Task: estimate the PBE result for CuMnSb (space group I-4m2, #119) (+2% uniaxial strain parallel to [110]).
Answer: net magnetization 0.00 μB per atom

Q: What does PBE give for HfCr<sub>2</sub>N<sub>3</sub> (space group I4/mmm, #139)?
A: The net magnetization is 0.90 μB per atom.

Q: What does PBE give for Zr<sub>3</sub>Mo<sub>2</sub>VN<sub>6</sub> (space group P3m1, #156)?
A: The net magnetization is 0.04 μB per atom.

Q: What does PBEsol give for H<sub>2</sub>MnFeO<sub>4</sub> (space group Pmc2<sub>1</sub>, #26)?
A: The net magnetization is 0.13 μB per atom.

Q: What does mBJ give for cubic strontium nickel tungstate?
A: The net magnetization is 0.20 μB per atom.

Q: What does r2SCAN give for L10 NiFe (space group P4/mmm)?
A: The net magnetization is 1.79 μB per atom.
When NiFe (alloy, Fm-3m) is measured, the saturation moment per atom is 1.64 μB (magnetic induction).

Task: estimate the PBE+D3(BJ) result for Fe<sub>3</sub>SeTe<sub>2</sub> (space group P4mm, #99) (-1.5% uniaxial strain parallel to [100]).
Answer: net magnetization 0.98 μB per atom

Task: estimate the PBE+U result for Na<sub>2</sub>MnGeO<sub>4</sub> (space group Pc, #7).
Answer: net magnetization 0.62 μB per atom

Q: What does r2SCAN give for HfTaV<sub>2</sub>S<sub>8</sub> (space group P2/m, #10) (remark: doubtful: the cells may be in different spin or electronic states, so their differences needn't come from the stated change)?
A: The net magnetization is 0.23 μB per atom.

Q: What does PBEsol give for Mn<sub>6</sub>ZnSnC<sub>2</sub> (space group P4/mmm, #123) (+2.4% uniaxial strain parallel to [100])?
A: The net magnetization is 0.84 μB per atom.
In experiments on unstrained MnSn0.166667Zn0.166667C0.333333 (alloy, Pm-3m), the saturation moment per atom is 0.192 μB (1.8 K, isothermal magnetization M(H)).

Task: estimate the PBEsol result for MnNi<sub>2</sub>CoB<sub>2</sub> (space group Cm, #8).
Answer: net magnetization 0.52 μB per atom

Task: estimate the WC result for MgNi<sub>2</sub>Zn (space group Fm-3m, #225) (at the lattice parameters of MgNi<sub>2</sub>Sn).
Answer: net magnetization 0.00 μB per atom

Task: estimate the r2SCAN result for SnFeGe (space group Ima2, #46) (collinear AFM, moments changing sign from one (110) plane to the next).
Answer: net magnetization 0.00 μB per atom

Q: What does PBEsol give for Ca<sub>2</sub>TiMnO<sub>6</sub> (space group Fm-3m, #225) (remark: not the ground state)?
A: The net magnetization is 0.30 μB per atom.

Task: estimate the PBE result for Re<sub>3</sub>Fe<sub>3</sub>Pd<sub>2</sub> (space group Amm2, #38).
Answer: net magnetization 0.52 μB per atom

Task: estimate the rev-vdW-DF2 result for nickel phosphorus triselenide (NiPSe<sub>3</sub>) (space group R3, #146) (biaxially strained by -0.75% in the (0001) plane).
Answer: net magnetization 0.00 μB per atom

Task: estimate the PBE+U result for LiTlCr<sub>4</sub>O<sub>9</sub> (space group C2/m, #12).
Answer: net magnetization 0.53 μB per atom

Task: estimate the PBE+U result for LiFeMo2O8 (space group P-1).
Answer: net magnetization 0.00 μB per atom

Task: estimate the r²SCAN+rVV10 result for Na<sub>2</sub>Ti<sub>3</sub>Cl<sub>8</sub> (space group R-3m, #166).
Answer: net magnetization 0.46 μB per atom

Q: What does HSE06 give for ZrNbTi<sub>2</sub>O<sub>8</sub> (space group C222, #21)?
A: The net magnetization is 0.08 μB per atom.

Task: estimate the LDA result for FeTaS2Se2 (space group P-6m2).
Answer: net magnetization 0.24 μB per atom

Task: estimate the rev-vdW-DF2 result for Sn<sub>2</sub>FeNbO<sub>6</sub> (space group Pmm2, #25) (-1.6% uniaxial strain parallel to [010]).
Answer: net magnetization 0.50 μB per atom

Q: What does PBE give for KCuVN2 (space group P-4m2) (-2% uniaxial strain along [110])?
A: The net magnetization is 0.17 μB per atom.

Task: estimate the PBE+D3(BJ) result for FeTaP<sub>2</sub>I<sub>2</sub> (space group P-6m2, #187) (+1.6% (0001) biaxial strain, out-of-plane dimension fixed).
Answer: net magnetization 0.25 μB per atom

Task: estimate the r2SCAN result for K<sub>2</sub>NaVO<sub>3</sub> (space group P4<sub>2</sub>/mnm, #136).
Answer: net magnetization 0.00 μB per atom

Task: estimate the PBEsol result for GdYSi4 (space group I-4m2) (+2.25% shear strain between [001] and [100]).
Answer: net magnetization 1.13 μB per atom

Q: What does PBEsol give for MnCoNi<sub>6</sub> (space group P4/mmm, #123)?
A: The net magnetization is 1.08 μB per atom.

Task: estimate the r2SCAN result for Rb<sub>2</sub>Fe<sub>3</sub>GeF<sub>12</sub> (space group C2/m, #12).
Answer: net magnetization 0.22 μB per atom

Q: What does r2SCAN give for Mg2CrP2O9 (space group Iba2)?
A: The net magnetization is 0.14 μB per atom.

Q: What does PBEsol give for Na<sub>2</sub>CrFeF<sub>6</sub> (space group C2/m, #12)?
A: The net magnetization is 0.75 μB per atom.

Q: What does PBE+U give for CoZr3O4F6 (space group Fm-3m)?
A: The net magnetization is 0.00 μB per atom.

Task: estimate the PBE result for vanadium monoselenide (VSe) (space group Cmcm, #63) (biaxially strained by +3% in the (001) plane).
Answer: net magnetization 0.00 μB per atom